Calculated properties

Formula & Space group & System & Functional & Remark & Result & expt. \\
\hline
Cl$_5$FRb$_2$Re & I4mm & substitutional selenium on the chlorine site (site 1 of 2), site fraction 1/20 & r²SCAN & - & calculated E$_{LUMO}$ − E$_{HOMO}$ 0.642 eV & - \\
PtRhSr$_4$ & C2/c & - & WC & - & density of states N(E) averaged over approximately E$_F$ ± 0.4 eV 0.445 states/eV per atom & - \\
In$_3$NPSb & Cm & neutral antimony-on-phosphorus antisite defect (site 2 of 2), 36-atom cell, μ$_i$ = μ$_i$(pure element) & r²SCAN & - & formation energy E$_f$ 0.92 eV & - \\
MgS$_4$Zn$_3$ & P3m1 & substitutional chlorine on the sulfur site (site 7 of 8), site fraction 1/24 & HSE06 & - & calculated max. energy gap near E$_F$ 2.973 eV; calculated E$_{LUMO}$ − E$_{HOMO}$ 0.000 eV & Zn0.75Mg0.25S (alloy, P63mc): band gap 3.95 eV (film, 300 K, optical transmission) \\
Nb$_2$Ru$_3$Y & P4/mmm & (110) slab, t$_{film}$ = 8.9 Å & r²SCAN & - & electron work function 4.00 eV & - \\
HfSe$_3$TeV & Cm & freestanding sheet, 1-layer & r²SCAN+D3(BJ) & doubtful: it includes the strain energy of another functional's geometry & enthalpy of formation -0.94 eV/atom & - \\
AuPSr & I4$_1$md & (100) slab, t$_{film}$ = 6.4 Å & r²SCAN+D3(BJ) & doubtful & density of states N(E) averaged over approximately E$_F$ ± 0.2 eV 0.387 states/eV per atom & - \\
BeZn4Se3Te2 & Imm2 & (100) surface, 6.1 Å film & MS-PBEl & - & EA 3.58 eV & - \\
InNb$_3$ & Pm-3n & substitutional zirconium on the indium site, site fraction 1/8 & r²SCAN+SOC & doubtful & substitution energy 0.03 eV & - \\
AgAs$_2$CsSi & C2/m & neutral silver vacancy, 30 atoms per supercell & PBEsol & doubtful & net spin magnetic moment per cell 0.498 μB; largest on-site spin moment 0.070 μB & - \\
N$_3$ScZr$_2$ & P-3m1 & (10-10) slab, t$_{film}$ = 5.5 Å & HSE06 & doubtful: it includes the strain energy of another functional's geometry & surface energy per unit area 3.06 J/m² & - \\
Ru$_2$VZn & P4/mmm & - & HSE06 & - & bulk modulus 238 GPa & - \\
NiPt$_7$ & Fm-3m & neutral oxygen interstitial, 32 atoms per supercell & PBEsol & - & density of states N(E) averaged over approximately E$_F$ ± 0.4 eV 1.375 states/eV per atom; spin polarization near the Fermi level -16.74 %; largest on-site spin moment 0.842 μB & - \\
Ca$_4$SeTe$_3$ & Cmmm & substitutional sulfur on the selenium site, site fraction 1/4 & r²SCAN & - & substitution energy -0.06 eV & - \\
Sr$_3$V$_2$O$_8$ (strontium orthovanadate) & R-3m & substitutional molybdenum on the vanadium site, site fraction 1/4 & PBEsol & - & substitution energy 3.12 eV & - \\
β-lithium orthotantalate & - & - & GW (G0W0 from PBE) & - & calculated max. energy gap near E$_F$ 6.572 eV; calculated E$_{LUMO}$ − E$_{HOMO}$ 6.572 eV & smallest direct gap 4.85 eV (diffuse reflectance) \\
ScAg2Zn & P4mm & (110) surface, 11.7 Å film & r²SCAN & - & surface energy per unit area 1.03 J/m² & - \\
CuNi$_3$O & Pm-3m & - & r²SCAN & - & density of states N(E) averaged over approximately E$_F$ ± 0.4 eV 1.008 states/eV per atom & - \\
chalcopyrite copper aluminum ditelluride & - & substitutional palladium on the aluminum site, site fraction 1/8 & LDA & doubtful: it includes the strain energy of another functional's geometry & substitution energy 1.26 eV & - \\
RbAlS2 & Ama2 & (110) surface, 5.2 Å film & HSE06 & - & calculated energy gap 3.66 eV & - \\
PdRhYZn & F-43m & (110) slab, t$_{film}$ = 9.1 Å & optB86b-vdW & doubtful: it includes the strain energy of another functional's geometry & surface energy per unit area 1.33 J/m² & - \\
S$_4$SnV & P2$_1$/c & (001) slab, t$_{film}$ = 6.2 Å & r²SCAN & - & largest on-site spin moment 1.069 μB & - \\
CoSe & P-3m1 & neutral Se vacancy, 36-atom cell & r²SCAN & doubtful: the cells may be in different spin or electronic states, so their differences needn't come from the stated change & density of states N(E) averaged over approximately E$_F$ ± 0.4 eV 0.702 states/eV per atom; net spin magnetic moment per cell 36.17 μB & - \\
Co$_2$SiZn & P4/mmm & (110) slab, t$_{film}$ = 7.6 Å & optPBE-vdW & - & electron work function 4.96 eV & - \\
rocksalt tin telluride & - & (11-20) slab, t$_{film}$ = 8.9 Å & vdW-DF2 & doubtful: it includes the strain energy of another functional's geometry & surface energy per unit area 0.17 J/m² & - \\
BaScAgS2Se & Cmcm & (110) surface, 7.7 Å film & HISS & doubtful: it includes the strain energy of another functional's geometry & surface energy per unit area 0.41 J/m² & - \\
AsNbNi & - & slab cut parallel to the (100) plane, thickness ≈ 9 Å, P substituted for the outermost As & HISS+SOC & - & density of states N(E) averaged over approximately E$_F$ ± 0.2 eV 0.341 states/eV per atom & - \\
CuAu-ordered CuInS2 & P-4m2 & Ir substituting for In, 1 in 8 & r²SCAN & - & net spin magnetic moment per cell 2 μB; largest on-site spin moment 0.984 μB & - \\
AuFe$_2$Pd$_3$ & P4/mmm & - & LDA & - & total magnetic moment per atom 1.15 Bohr magnetons per atom & - \\
Au6Ag & P4/mmm & Zn substituting for Ag, 1 in 4 & PBEsol & - & density of states N(E) averaged over approximately E$_F$ ± 0.4 eV 0.258 states/eV per atom & - \\
Mg$_5$Zn & R32 & (10-10) slab, t$_{film}$ = 6.2 Å & HISS & - & density of states N(E) averaged over approximately E$_F$ ± 0.2 eV 0.330 states/eV per atom & - \\
BaO$_{32}$PbTa$_{15}$ & R3 & - & PBEsol & - & volume per atom 12.6 Å3/atom & - \\